GeSi₅ in Imm2, under uniaxial strain of -1.5% in the [010] direction by r2SCAN → calculated lowest direct band-gap energy E_dir 1.226 eV
AuIrO2 in P63/mmc, on the lattice of AuAlO2 by HISS → calculated lowest direct band-gap energy E_dir 2.768 eV
AlB2N3 in Imm2, at 8 GPa by r2SCAN → calculated lowest direct band-gap energy E_dir 3.921 eV
magnesium cadmium sulfide (Mg₂Cd₃S₅) in R3m, external pressure of 1 GPa by mTASK → calculated lowest direct band-gap energy E_dir 3.643 eV
Li₂GeO₃ in Cmc2₁, using the Li₂SiO₃ cell parameters by PBEsol → calculated lowest direct band-gap energy E_dir 3.890 eV; vs measured: unstrained Li2GeO3 (Cmc21): optical gap = 6.0 eV
silver gallium tin oxide (AgGaSnO₄) in I4̄, using the AgScSnO₄ cell parameters by PBEsol → calculated lowest direct band-gap energy E_dir 0.656 eV
In3AlAs4 in Pm by revPBE0 → calculated lowest direct band-gap energy E_dir 1.512 eV
Au₂KRbSeS in Amm2, -1% (001) biaxial strain by SCAN+rVV10 → calculated lowest direct band-gap energy E_dir 2.384 eV
magnesium mercury sulfide (MgHg₃S₄) in P3m1, +2.25% [11̄00]/[0001] shear strain by PBEsol0 → calculated lowest direct band-gap energy E_dir 1.556 eV
thallium magnesium bismuth bromide (TlMgBiBr₆) in P312 by HSE06 → calculated lowest direct band-gap energy E_dir 3.962 eV, orientationally averaged effective hole mass (harmonic average) 1.825 m0
magnesium zinc sulfide (Mg₄ZnS₅) in R3m by LDA → calculated lowest direct band-gap energy E_dir 2.479 eV
potassium tantalum fluoride (KTaF₆) in R3̄ by HSE06 → calculated lowest direct band-gap energy E_dir 8.693 eV
magnesium mercury sulfide (MgHgS₂) in R3̄m, +1% (0001) biaxial strain by LDA → calculated lowest direct band-gap energy E_dir 2.028 eV
In2TlAl2Sb5 in Imm2 by r2SCAN0 → calculated lowest direct band-gap energy E_dir 1.202 eV
SnW₂S₃Se₃ in Cm, +1.6% (001) biaxial strain by HSE06+D3(BJ) → calculated lowest direct band-gap energy E_dir 0.903 eV, strain energy Es 7.010 meV atom⁻¹, average in-plane stress (tensile positive) 3.477 GPa
Y3Sc2AlN6 in Cmmm by HSE06 → calculated lowest direct band-gap energy E_dir 1.351 eV
CdB₂O₄ in Cccm, under uniaxial strain of -0.8% in the [100] direction by LDA → calculated lowest direct band-gap energy E_dir 2.909 eV
gallium oxide (Ga₂O₃) in R3m by DD-r2SCANH → calculated lowest direct band-gap energy E_dir 4.935 eV; vs measured: Ga2O3 (β, C2/m): smallest direct gap = 4.9 eV (ARPES)
cristobalite-type BAsO₄, -2.4% (110) biaxial strain by HSE06 → calculated lowest direct band-gap energy E_dir 7.284 eV, strain energy Es 6.527 meV atom⁻¹, average in-plane stress (tensile positive) -3.388 GPa
SO₂Cl₂ in Fdd2, external pressure of 2 GPa by DD-r2SCANH → calculated lowest direct band-gap energy E_dir 7.621 eV
InCdSbSe in R3m, using the CdGaSbSe cell parameters by revM11 → calculated lowest direct band-gap energy E_dir 4.645 eV
La₃Rb₃S₃Te₂Se in Cm, using the K₃La₃S₃Te₂Se cell parameters by HSE06 → calculated lowest direct band-gap energy E_dir 2.945 eV
half-Heusler IrNbGe in F4̄3m, under uniaxial strain of +3% in the [111] direction by r2SCAN50 → calculated lowest direct band-gap energy E_dir 4.308 eV
Al₂Ga₄As₃P₃ in P3m1 by HSE06 → calculated lowest direct band-gap energy E_dir 1.819 eV, orientationally averaged effective hole mass (harmonic average) 0.270 m0
Ge3Si in P-4m2, at 4 GPa by LDA → calculated lowest direct band-gap energy E_dir 0.530 eV
antifluorite Li₂O, under uniaxial strain of +3% in the [001] direction by PBEsol+D3(BJ) → calculated lowest direct band-gap energy E_dir 5.227 eV
indium aluminum antimonide (InAlSb₂) in P4̄m2 by HSE06 → calculated lowest direct band-gap energy E_dir 1.166 eV
BiMg₂Ba₄AsSb₂ in Pm by HSE06 → calculated lowest direct band-gap energy E_dir 1.197 eV, orientationally averaged effective hole mass (harmonic average) 0.766 m0
aluminum telluride (AlTe) in R3̄m by LDA (VWN) → calculated lowest direct band-gap energy E_dir 1.309 eV
chalcopyrite InCuSe₂ by revPBE0 → calculated lowest direct band-gap energy E_dir 1.428 eV; vs measured: band gap = 1.01 eV (chalcopyrite, 300 K)
wolframite TaInO₄ in P2/c, +1% (001) biaxial strain by HSE06 → calculated lowest direct band-gap energy E_dir 5.492 eV, strain energy Es 2.234 meV atom⁻¹, average in-plane stress (tensile positive) 2.922 GPa
copper zinc bromide (Cu₂ZnBr₄) in P4̄2m, external pressure of 3 GPa by HSE06 → calculated lowest direct band-gap energy E_dir 2.853 eV